We ran optPBE-vdW on VNO2F6 (Cmmm) (at 4 GPa) and found that its volume is 11.3 Å³ per atom. When Ag4Zn2Ga (#65) is calculated with HSE03, the volume is 17.7 Å³ per atom. We ran DFT-LDA on NiAs-type titanium monosulphide and found that its volume is 14.0 Å³ per atom. As measured, it has a volume of 15.18 Å³/atom (diffraction). We ran OFR2 on MnWB4 (#71) and found that its volume is 8.4 Å³ per atom. We ran GFN1-xTB (tight binding) on ordered Si0.5Ge0.25Sn0.25 (#42) (+0.5% uniaxial deformation along [001]) and found that its volume is 26.0 Å³ per atom. We ran HSE06 hybrid DFT on Na2SeI4 (#139) and found that its volume is 38.3 Å³ per atom. We ran MACE-MPA-0 (machine-learned potential) on LaHf2Cu3In6 (#12) and found that its volume is 21.1 Å³ per atom. We ran HSEsol on PdAl (P213) and found that its volume is 14.1 Å³ per atom. When Sr2TiAlO6 (#225) is calculated with r2SCAN meta-GGA, the volume is 11.4 Å³ per atom. When WSi2 (tungsten silicide) (#69) is calculated with r2SCAN meta-GGA, the volume is 13.4 Å³ per atom. In experiments on WSi2 (I4/mmm), the volume is 13.48 Å³/atom (diffraction). We ran PBEsol0+SOC on Cd4HgSe5 (R3m) (at 8 GPa) and found that its volume is 25.0 Å³ per atom. When TiCr2Mn (#216) is calculated with HISS, the volume is 11.8 Å³ per atom.